First-principles data

- Ru5Sc6 (space group Immm): AM05 average DOS within approximately ±0.4 eV of the Fermi level 0.749 states/eV per atom
- Hf2Ge (space group I4/mcm): HSE06 hybrid DFT average DOS within approximately ±0.4 eV of the Fermi level 0.280 states/eV per atom
- Pd9MnHf2 (space group P4/mmm), substitutional Sc impurity at the Hf site, 1 in 4: DFT (PBEsol) average DOS within approximately ±0.4 eV of the Fermi level 0.620 states/eV per atom, spin polarization near the Fermi level 12.34 %, net spin magnetization integrated over the cell 8.271 Bohr magnetons, largest local spin magnetic moment μ_spin 3.970 Bohr magnetons
- AlNi4Ta2Ge5 (space group I4/mmm): DFT-LDA average DOS within approximately ±0.4 eV of the Fermi level 0.476 states/eV per atom
- Sn3In3Au4Sb2 (space group Cm), neutral Sn antisite on the In site (site 3 of 3), 36-atom cell: r²SCAN+SOC average DOS within approximately ±0.4 eV of the Fermi level 0.376 states/eV per atom
- NiAgS4 (space group P2/c): r2SCAN meta-GGA average DOS within approximately ±0.4 eV of the Fermi level 0.564 states/eV per atom
- Mg3Pt4Zn (space group C2/m), Ca substituting for Mg (next to 8 Pt and 4 Zn), 1 in 12: r²SCAN+rVV10+SOC average DOS within approximately ±0.4 eV of the Fermi level 0.238 states/eV per atom
- Sn2Zn4Sc3 (space group P-62m): HSE06 hybrid DFT average DOS within approximately ±0.4 eV of the Fermi level 0.335 states/eV per atom, G_H 54.66 GPa, Young's modulus E in the Hill approximation 134.0 GPa, C11 141.2 GPa, C12 46.19 GPa, C13 54.99 GPa
- yttrium hexaboride (space group Pm-3m), substitutional Ba impurity at the Y site, 1 in 4: WC average DOS within approximately ±0.4 eV of the Fermi level 0.115 states/eV per atom
- Bi4AuPd2 (space group R-3m), neutral Pd antisite on the Au site, 28-atom cell: HSE06 hybrid DFT average DOS within approximately ±0.4 eV of the Fermi level 0.370 states/eV per atom
- Pt3La3Ge (space group P-1), neutral missing La atom (7-fold site), 28-atom cell: HSE12 average DOS within approximately ±0.4 eV of the Fermi level 0.505 states/eV per atom
- Sn8La2Mg (space group P4/mmm): HSE06 hybrid DFT average DOS within approximately ±0.4 eV of the Fermi level 0.459 states/eV per atom
- Sc3Si5 (space group P1), neutral H interstitial, 32-atom cell: v2-sregTM average DOS within approximately ±0.4 eV of the Fermi level 0.284 states/eV per atom
- fct PtCo: r2SCAN meta-GGA average DOS within approximately ±0.4 eV of the Fermi level 0.831 states/eV per atom, spin polarization near the Fermi level -64.53 %, largest local spin magnetic moment μ_spin 2.118 Bohr magnetons; vs lab value: ordered moment 1.7 μB (for Co, on a powder)
- AgPd3La2P4 (space group P-4m2), neutral Pd antisite on the Ag site, 40-atom cell: r²SCAN+SOC average DOS within approximately ±0.4 eV of the Fermi level 0.324 states/eV per atom
- Ga2ZnAgSc4 (space group R-3m), substitutional Ta impurity at the Sc site (8-fold site), 1 in 16: HISS average DOS within approximately ±0.4 eV of the Fermi level 0.425 states/eV per atom
- Zr3CaN4 (space group P6_3/mmc), substitutional Ti impurity at the Zr site (site 2 of 2), 1 in 18: OFR2 average DOS within approximately ±0.4 eV of the Fermi level 0.259 states/eV per atom
- MgTi2C (space group P63/mmc), neutral Mg vacancy, 32-atom cell: HISS average DOS within approximately ±0.4 eV of the Fermi level 0.453 states/eV per atom
- molybdenum diphosphide (space group Cmc2_1), substitutional vanadium impurity at the Mo site, 1 in 12: DFT (PBEsol) average DOS within approximately ±0.4 eV of the Fermi level 0.223 states/eV per atom
- Mo2Nb2Ta3P7 (space group P3m1), substitutional Hf impurity at the Nb site (site 2 of 2), 1 in 6: r²SCAN+SOC average DOS within approximately ±0.4 eV of the Fermi level 0.322 states/eV per atom
- TaHf2Se3Te3 (space group Cm), neutral missing Te atom (next to 2 Hf and 1 Ta), 27-atom cell: HSE06+D3(BJ) average DOS within approximately ±0.4 eV of the Fermi level 0.333 states/eV per atom
- Nb3TiCN3 (space group Pm-3m), substitutional S impurity at the C site, 1 in 4: LDA (VWN) average DOS within approximately ±0.4 eV of the Fermi level 0.424 states/eV per atom
- L12 Ru3Nb (space group Pm-3m), substitutional Pb impurity at the Nb site, 1 in 8: HISS average DOS within approximately ±0.4 eV of the Fermi level 0.797 states/eV per atom
- Zr6InAl (space group P4/mmm), Zn substituting for In, 1 in 4: DFT (PBEsol) average DOS within approximately ±0.4 eV of the Fermi level 0.862 states/eV per atom
- Ti5NbC6 (space group P2/m), neutral missing C atom (site 1 of 4), 24-atom cell: DFT (PBEsol) average DOS within approximately ±0.4 eV of the Fermi level 0.278 states/eV per atom
- VNb2CN2 (space group Pm), substitutional P impurity at the C site (site 1 of 2), 1 in 4: r2SCAN meta-GGA average DOS within approximately ±0.4 eV of the Fermi level 0.448 states/eV per atom
- NiFe7B4 (space group Amm2), neutral missing Fe atom (site 2 of 5), 36-atom cell: DFT (PBEsol) average DOS within approximately ±0.4 eV of the Fermi level 0.814 states/eV per atom, spin polarization near the Fermi level -12.40 %, net spin magnetization integrated over the cell 33.86 Bohr magnetons, largest local spin magnetic moment μ_spin 1.996 Bohr magnetons
- CaZnGa3 (space group I-4m2): BEEF-vdW average DOS within approximately ±0.4 eV of the Fermi level 0.231 states/eV per atom
- trivanadium tetrasulfide (space group P6_3/m), substitutional Br impurity at the S site (4-fold site), 12.5% Br: DFT (PBEsol) average DOS within approximately ±0.4 eV of the Fermi level 0.555 states/eV per atom
- ZnRh3La2 (space group R-3m): optB88-vdW average DOS within approximately ±0.4 eV of the Fermi level 0.465 states/eV per atom
- InZnAuSc (space group F-43m), substitutional Ga impurity at the Zn site, 1 in 8: DFT (PBEsol) average DOS within approximately ±0.4 eV of the Fermi level 0.358 states/eV per atom
- IrLaSiN (space group P4/nmm), substitutional Ga impurity at the Si site, 1 in 8: DFT (PBEsol) average DOS within approximately ±0.4 eV of the Fermi level 0.352 states/eV per atom